Calculated properties

We ran r2SCAN meta-GGA on GaAl₂As₂Sb (space group No. 156) and found that its calculated smallest direct gap is 0.355 eV.

We ran DFT (PBE) on K₂TlScBr₆ (space group No. 225) (2 GPa) and found that its calculated smallest direct gap is 2.413 eV.

We ran PBE0@PBE on GaBNAs (space group No. 187) and found that its calculated smallest direct gap is 1.625 eV.

When Rb₂PtC₂ (space group No. 164) is calculated with HSE06@PBE, the calculated smallest direct gap is 1.879 eV.

Measurements on SrSe (Fm-3m) find a smallest direct gap of 4.47 eV (NaCl structure, 2 K, at X). When rock-salt SrSe (space group No. 225) is calculated with DFT (PBE), the calculated smallest direct gap is 2.805 eV.

As measured, unstrained Si3N4 (Fd-3m) has a band gap of 5.05 eV. When willemite-II Si₃N₄ (+3% (001) biaxial strain, out-of-plane dimension fixed) is calculated with HSE06@PBE, the calculated smallest direct gap is 5.459 eV.

We ran DFT (PBE) on HfTiSe4 (space group P-4m2) (remark: doubtful: the gap is so narrow that the bands may be crossed or inverted) and found that its calculated smallest direct gap is 0.098 eV.

We ran DFT (PBEsol) on InAl₄P₅ (space group No. 160) and found that its calculated smallest direct gap is 1.963 eV.

When BaAgAs (space group No. 194) is calculated with HSE06 hybrid DFT, the calculated smallest direct gap is 0.590 eV.

We ran r2SCAN meta-GGA on Sr₂CaF₆ (space group No. 71) (10 GPa) and found that its calculated smallest direct gap is 8.425 eV.

In the lab, ZrTiO4 (alloy, Pbcn) shows a band gap of 3.65 eV (diffuse reflectance at room temperature). We ran PBE0 on ZrTiO₄ (space group No. 115) and found that its calculated smallest direct gap is 4.778 eV.

We ran HSE06 hybrid DFT on Ba2ZrTiO6 (space group Pmm2) and found that its calculated smallest direct gap is 4.230 eV.

We ran PBE0@PBE on HfZrS₄ (space group No. 10) (+2% (100) biaxial strain, out-of-plane dimension fixed) and found that its calculated smallest direct gap is 2.629 eV.

We ran HSE06@PBE on In₂Ga₃AlN₆ (space group No. 8) ((001) biaxial strain, ε = -1.5%) and found that its calculated smallest direct gap is 2.170 eV.

Experiment gives GeO2 (P42/mnm) a band gap of 4.68 eV (rutile). We ran DFT (PBE) on argutite (GeO₂) and found that its calculated smallest direct gap is 1.255 eV.

We ran WC on Na₂O (space group No. 224) and found that its calculated smallest direct gap is 0.693 eV.

We ran r2SCAN meta-GGA on Zn2ZrGeO6 (space group R3) and found that its calculated smallest direct gap is 3.870 eV.

When Na₃LiZn₂S₄ (space group No. 44) is calculated with rSCAN, the calculated smallest direct gap is 2.135 eV.

We ran HSE06 hybrid DFT on LaYLu₂O₆ (space group No. 6) and found that its calculated smallest direct gap is 5.055 eV.

We ran DFT (PBEsol) on MgPbZr₂S₆ (space group No. 25) ((100) biaxial strain, ε = +0.5%) and found that its calculated smallest direct gap is 1.665 eV.

We ran optB88-vdW on LiBrF (space group No. 139) and found that its calculated smallest direct gap is 0.637 eV.

We ran HSE06@PBE on Mg₄AlNbO₈ (space group No. 82) (applied [001]–[100] shear of +1.12%) and found that its calculated smallest direct gap is 5.163 eV.

We ran optB86b-vdW on TaSbO₅ (space group No. 107) and found that its calculated smallest direct gap is 1.996 eV.

Experimentally, MgZnO2 (alloy, P63mc) has a band gap of 4.5 eV (film). When MgZnO₂ (space group No. 156) ((101̄0) biaxial strain, ε = -2%) is calculated with GLLB-SC, the calculated smallest direct gap is 3.836 eV.